Simulation summary

[DFT (PBEsol)] Mg3WN4 [C2/m], under biaxial strain of +1% in the (001) plane: average electron effective mass = 1.15 m₀
[HSE06 hybrid DFT] Ti3CrSe8 [P-3m1]: net magnetization = 0.21 μB/atom
[DFT (PBEsol)] ZnCl2, 2D slab, ε_biax = +1.5% in plane: mean nearest-neighbor separation = 2.458 Å, height difference Δz between the highest and lowest atoms = 2.683 Å, distance from chlorine to the closest atom in its first coordination shell = 2.458 Å, first-shell Cl bond distance (max.) = 2.458 Å
[r2SCAN0] RbNa5As2 [Immm]: atomic volume = 31.5 A^3/atom
[PBEsol+D3(BJ)] C2H6N10S2 [P-1], P = 1.5 GPa: atomic volume = 9.5 A^3/atom
[rVV10] SrCdSCl2 [P2/m] (remark: without LO-TO splitting): highest optical phonon frequency at Γ = 247 cm-1
[DFT (PBEsol)] Mg3Sn3Se2Te4 [C2/m]: ρ = 5.612 g/cm3, mean nearest-neighbor separation = 2.900 Å, a = 18.48 Å, b-axis lattice constant = 4.246 Å, lattice parameter c = 8.511 Å, conventional unit cell angle β = 103.5 °
[rSCAN] cooperite (PtS), biaxially strained by +1.5% in the (001) plane, cell otherwise fixed: strain energy = 6.645 meV/atom, mean biaxial stress (tension positive) = 3.835 GPa
[HSE06 hybrid DFT] Nb2Al [I4/mmm], constrained to the Nb2In lattice: DOS within ~0.2 eV of E_F = 0.620 states/eV per atom, average electron speed at the Fermi level = 4.381 10⁵ m/s
[MACE-MPA-0 (machine-learned potential)] Sr4Cd5La [P4/mmm]: incompressibility = 27 GPa
[PET-OMat-S (machine-learned potential)] CoCu8 [I4/mmm]: heat of formation = 0.07 eV/atom
[r2SCAN meta-GGA] In6S7 [P21/m], +0.8% uniaxial strain parallel to [010]: atomic volume = 23.5 A^3/atom [observed: unstrained In6S7 (P21/m): volume 22.86 Å³/atom (diffraction)]